Simulation summary

Within DFT-r2SCAN, Ba4Ga6O12S (space group I-43m) is found to have a B of 77.9 GPa.
HfTi4Rh5 (space group P4/mmm) was studied in DFT-r2SCAN, where its avg. Bader vol. (Hf) equals 14.1 Å³, its avg. Bader vol. (Ti) equals 9.4 Å³ and its avg. Bader vol. (Rh) equals 20.1 Å³.
Within DFT-r2SCAN, tetragonal SrPd3P (space group P4/nmm) is found to have a ρλ product along the least favorable axis of 22.8 ×10⁻¹⁶ Ω m².
reppiaite (Mn5V2O8(OH)4) was studied in r²SCAN+U, where its abs(CQ) for H equals 0.286 MHz and its frequency of the uppermost H NQR line equals 0.215 MHz.
C4H4Li2O6 (space group P21/c) was studied in r²SCAN+rVV10, where its average electron effective mass equals 1.80 mₑ.
Within DFT-r2SCAN, tetragonal Sr2PdZn4Ga3 (space group P-4m2) is found to have a shear modulus of 27.4 GPa, an E of 71.9 GPa, a Poisson ratio of 0.31, a volumetric mass density of 6.24 g/cm3, a B of 64.0 GPa and a universal anisotropy of 0.33.
Within DFT-r2SCAN, tetragonal Ca5MgZn4 (space group P4/mmm) is found to have an ε2^inter(3 eV) of 5.3 and an ε2^inter(5 eV) of 3.3.
In9Sn2Bi (space group P4/mmm) was studied in DFT-r2SCAN, where its unscreened Drude plasma frequency ħω_p equals 8.24 eV, its minimum principal-axis bare plasma energy ħω_p,min equals 8.07 eV, its lowest plasmon energy equals 11.34 eV, its plasmonic quality factor −ε1/ε2 at 633 nm equals 1.4, its αs (opaque sample) equals 13 % and its light transmittance τv of a 10 nm layer equals 14 %.
Within r²SCAN+rVV10, triclinic CsVPS5 (space group P-1) is found to have a principal EFG component Vzz at the Cs site of -5.16 ×10²¹ V/m², a (Vxx − Vyy)/Vzz at the Cs site of 0.97, an abs(CQ) for Cs of 0.428 MHz, a frequency of the uppermost Cs NQR line of 0.082 MHz, a principal EFG component Vzz at the V site of -4.58 ×10²¹ V/m² and a (Vxx − Vyy)/Vzz at the V site of 0.11.
hexagonal UTeF (space group P-6m2) was studied in DFT-r2SCAN, where its magnetic moment at the U site equals 2.47 μ_B and its magnetic moment at the Te site equals -0.05 μ_B.
Within DFT-r2SCAN, tetragonal Y2Ir3AuSi4 (space group P-4m2) is found to have an unscreened Drude plasma frequency ħω_p of 4.30 eV, a minimum principal-axis bare plasma energy ħω_p,min of 2.35 eV, a lowest plasmon energy of 18.72 eV, a plasmonic quality factor −ε1/ε2 at 633 nm of 0.35, an αs (opaque sample) of 41 % and a light transmittance τv of a 10 nm layer of 38 %.
Within DFT-r2SCAN, orthorhombic Y3Os8B6 (space group Fmmm) is found to have a computed band gap including spin-orbit coupling of 0.00 eV. Measurements on it find a band gap of 0 eV (a metal, no gap).
tetragonal Sr2MnPtO6 (space group I4/m) was studied in r²SCAN+U, where its avg. Bader vol. (Sr) equals 15.1 Å³, its avg. Bader vol. (Mn) equals 6.9 Å³, its avg. Bader vol. (Pt) equals 11.9 Å³ and its avg. Bader vol. (O) equals 11.6 Å³.
Within DFT-r2SCAN, rhombohedral LiSc2MgHg4 (space group R-3m) is found to have a width of the hyperbolic frequency range of 0.00 eV and a mean imaginary part of the interband dielectric function from 800 to 2500 nm of 33.
triclinic C20H32O2Si4 (space group P-1) was studied in r²SCAN+rVV10, where its energy above hull (E_hull) equals 95 meV atom⁻¹, its cohesive energy Ec equals 4.65 eV atom⁻¹ and its volumetric mass density equals 1.26 g/cm3.
Within DFT-r2SCAN, triclinic Au7Sn5 (space group P-1) is found to have an intraband plasma frequency of 6.44 eV, a root-mean-square Fermi velocity of 9.88 ×10⁵ m/s, a figure of merit ρ0λ of 12.4 ×10⁻¹⁶ Ω m², a lowest Drude plasma frequency of 5.60 eV, an ωp,max of 6.94 eV and a ρλ product along the best axis of 10.9 ×10⁻¹⁶ Ω m².
tetragonal CaSnTe2 (space group P4/mmm) was studied in r²SCAN+rVV10 shifted to the HSE06 gap, where its long-wavelength refractive index equals 4.59, its high-frequency dielectric constant equals 21.0, its optical constant n at 589 nm equals 3.34, its long-wavelength Δn equals 0.343, its Δn at 589 nm equals 0.755 and its threshold energy for direct absorption of 1 per micrometer equals 0.63 eV.
Within r²SCAN + SOC, tetragonal KLu(C2O4)2·4H2O (space group I4_1/a) is found to have a valence-band spin splitting Δv of 0.00 meV, a k-linear spin-splitting coefficient of the valence band of 0.00 eV Å, a conduction band spin-splitting energy of 0.00 meV and a conduction-band spin-splitting constant α of 0.00 eV Å.
orthorhombic Sr6Zn5 (space group Immm) was studied in DFT-r2SCAN, where its shear modulus equals 16.0 GPa, its E equals 39.2 GPa, its Poisson ratio equals 0.23, its volumetric mass density equals 4.02 g/cm3, its B equals 24.2 GPa and its universal anisotropy equals 0.08.
Within DFT-r2SCAN, K2PdH2F8 (space group P21/c) is found to have an avg. Bader vol. (K) of 19.1 Å³, an avg. Bader vol. (Pd) of 10.3 Å³, an avg. Bader vol. (H) of 1.1 Å³ and an avg. Bader vol. (F) of 16.1 Å³.
Within DFT-r2SCAN, ScPt2Al4 (space group Pnma) is found to have an average net Bader charge per Sc atom of 1.53 e, an average net Bader charge per Pt atom of -4.02 e and an average net Bader charge per Al atom of 1.63 e.
tetragonal Ba3Zr2O6 (space group I4/mmm) was studied in DFT-r2SCAN, where its E_form equals -3.17 eV atom⁻¹.
cubic Mn2GaSe4 (space group Fd-3m) was studied in DFT-r2SCAN, where its g(EF) equals 0.29 per eV per atom.
monoclinic Sc2GeO5 (space group C2/c) was studied in DFT-r2SCAN, where its m*_DOS (electrons) equals 1.2 mₑ, its NC (300 K) equals 3.4e+19 cm^-3, its splitting between the lowest and second-lowest conduction bands equals 0.19 eV, its effective hole mass equals 3.0 mₑ, its effective hole mass for density of states calculations equals 4.8 mₑ and its valence-band effective DOS at 300 K equals 2.7e+20 cm^-3.
triclinic C4H12CaO10 (space group P-1) was studied in r²SCAN+rVV10, where its shear modulus equals 12.1 GPa, its E equals 32.8 GPa, its Poisson ratio equals 0.36, its volumetric mass density equals 1.87 g/cm3, its B equals 34.7 GPa and its universal anisotropy equals 3.5.
FeIn2Te3Se (space group P1) was studied in r²SCAN+rVV10, where its ⟨μ_spin(Fe)⟩ including induced moments equals 4 μ_B.
Within DFT-r2SCAN, orthorhombic Ti3Ir2Cu (space group Cmmm) is found to have an ε2^inter(3 eV) of 17 and an ε2^inter(5 eV) of 13.
C4H8ClN3O (space group P21/c) was studied in r²SCAN+rVV10, where its average net Bader charge per C atom equals 1.00 e, its average net Bader charge per H atom equals 0.25 e, its average net Bader charge per O atom equals -1.23 e, its average net Bader charge per N atom equals -1.32 e and its average net Bader charge per Cl atom equals -0.76 e.
Within r²SCAN+rVV10, monoclinic C3H8N4O2 (space group P2_1/c) is found to have a dE_g/dP of -81.0 meV/GPa, a computed band gap volume deformation potential of 1.12 eV, a computed derivative of the smallest direct gap with respect to ln V of 1.08 eV and a B of 13.8 GPa.
tetragonal Fe3Co4Al (space group P4/mmm) was studied in DFT-r2SCAN, where its 3d-projected local density of states at the Fermi level per eV per iron atom equals 0.10, its 3d-projected local density of states at the Fermi level per eV per cobalt atom equals 0.094 and its 3p-projected local density of states at the Fermi level per eV per aluminum atom equals 0.20.
Within DFT-HSE06, Eu2FeSbO6 (space group C2/m) is found to have a computed energy gap for one spin direction of 3.80 eV.
orthorhombic GdFe2AsN (space group Cmcm) was studied in DFT-r2SCAN, where its cell volume per atom equals 14.3 Å^3/atom.